Simulation summary

## hexagonal TaP in P-6m2
DFT (PBEsol) results
room-temperature resistivity: 17.7 μΩ·cm
measured: TaP (I41md): resistivity = 77.98 μΩ cm (single crystal, in the basal plane, 300 K, dc transport in a PPMS)